[PBE] BaAl₅O₉ in P6₃/mmc (remark: doubtful): density of states within about 0.4 eV of the Fermi level = 0.370 states/eV per atom
[r²SCAN] cubic antiperovskite Na₃OCl: calculated widest gap near the Fermi level = 2.741 eV, calculated gap between filled and empty levels = 2.741 eV
[TPSS] Sn2GeSeTe2 in P3m1: calculated smallest direct gap = 0.441 eV
[HSE06+D3(BJ)] LiAsSe₂ in C2/m (remark: doubtful: the k-points may have missed a band edge, or a crossing of bands): calculated band gap = 0.25 eV [experimental value: LiAsSe2 (Cc): band gap = 1.11 eV (powder)]
[PBEsol] hexagonal close-packed Al, neutral interstitial aluminum (Alᵢ), simulation box of 48 atoms: largest shift of a host atom = 1.378 Å
[r²SCAN] In₂CO (112̄0) surface in P3m1, 5.6 Å thin film: density of states within about 0.2 eV of the Fermi level = 0.280 states/eV per atom
[PBE+D3(BJ)] SnGeS₂TeSe, two-dimensional (2D) nanosheet: density of states within about 0.4 eV of the Fermi level = 0.231 states/eV per atom
[PBE] MgSnBi₂ in R3m: formation energy = 0.01 eV per atom
[RPBE] LaRu3Si2 in P6/mmm: density of states within about 0.4 eV of the Fermi level = 0.851 states/eV per atom
[r²SCAN] Pb₄S₂TeSe in Fmm2 (remark: doubtful): hole mass (harmonic mean over directions) = 0.146 m_e
[LDA] W₅S₆Se₄ in Cm, two-dimensional (2D) nanosheet, 2 layers thick (remark: doubtful): electron affinity = 4.17 eV
[AM05] TaSTe in I-4m2, neutral Te vacancy, 24-atom cell (remark: doubtful): density of states within about 0.4 eV of the Fermi level = 0.500 states/eV per atom
[revTPSS] Zn₂InGa₃O₈ in R3̄m, neutral oxygen vacancy (V_O) (next to 3 Ga and 1 Zn), 28-atom supercell, elemental reference states (remark: doubtful: it includes the strain energy of another functional's geometry): formation energy = 4.96 eV
[PBEsol] HfCoNiSi₂ in I4̄m2, neutral nickel-on-cobalt antisite defect (Ni_Co), simulation box of 25 atoms: mean outward shift of the defect site's first shell of neighbours = 0.010 Å, largest shift of a host atom = 0.017 Å
[PBEsol] TiNbRu₂ (110) surface in P4/mmm, 8.6 Å thin film: surface energy = 2.51 J/m²
[PBE] K₂Na₃Ag₃Se₄ in Cm: volume = 29.0 Å³ per atom
[PBE+U+D3(BJ)] Mg₃Zn₂HgO₆ (100) surface in C2, 4.9 Å thin film: electron affinity = 4.32 eV
[r²SCAN] Tl₃AsSe₃ in R3m, neutral arsenic-on-thallium antisite defect (As_Tl), 28-atom supercell, elemental reference states (remark: doubtful): formation energy = 2.23 eV
[PBE+D3(BJ)] MgAgSb in I-4m2, Te substituting for Sb, under +1.2% of biaxial strain in the (001) plane, 1 in 8 (remark: doubtful: it includes the strain energy of another functional's geometry): substitution energy = 0.06 eV
[HSE06] SnScSbTe₄, two-dimensional (2D) nanosheet: electron affinity = 4.03 eV
[PBE] CaLaCu₄Ge₄ in C2/m, neutral copper vacancy (V_Cu) (site 2 of 2), simulation box of 30 atoms: density of states within about 0.4 eV of the Fermi level = 0.359 states/eV per atom
[PBE+D3(BJ)] TaAsCl in R3m, two-dimensional (2D) nanosheet, 1-layer slab (remark: doubtful): work function = 4.97 eV
[PBE] FeCu₃ in P4/mmm: longitudinal speed of sound in a polycrystal = 5.016 km/s, transverse speed of sound in a polycrystal = 2.515 km/s, elastic Debye temperature = 367.3 K
[PBE+D3] CaGa₂P₂ in P6₃/mmc, neutral calcium vacancy (V_Ca), 30-atom supercell, elemental reference states: formation energy = 3.68 eV
[LAK] HfSnSe2S2, sheet: electron affinity = 6.08 eV
[rev-vdW-DF2] Sn₂PtS₅Se in P3m1: formation energy = -0.46 eV per atom
[PBEsol] BaSrBi (100) surface in I4/mmm, 5.1 Å thin film: mean distance to the nearest neighbour = 3.367 Å, distance between the film's outermost nuclei = 4.758 Å, shortest distance between two atoms = 3.287 Å
[r²SCAN] GaAl₄P₃As₂ in Cm, neutral phosphorus-on-arsenic antisite defect (P_As) (next to 1 Al and 3 Ga), simulation box of 30 atoms: calculated widest gap near the Fermi level = 1.520 eV, calculated gap between filled and empty levels = 1.520 eV
[r²SCAN] Mg₃MnO₄ in C2/m: largest spin moment on one atom = 4.160 μB
[PBE] TiSiC₂ (112̄0) surface in P6₃mc, 8.1 Å thin film: calculated band gap = 0.62 eV
[PBEsol] CaIn in I4/mmm, (100) surface, 10.9 Å film: work function = 4.00 eV
[PBE+D3] wurtzite GaP (101̄0) surface in P6₃mc, 13.3 Å thin film: ionization potential = 5.04 eV [experimental value: GaP (F-43m): ionisation energy = 6.01 eV]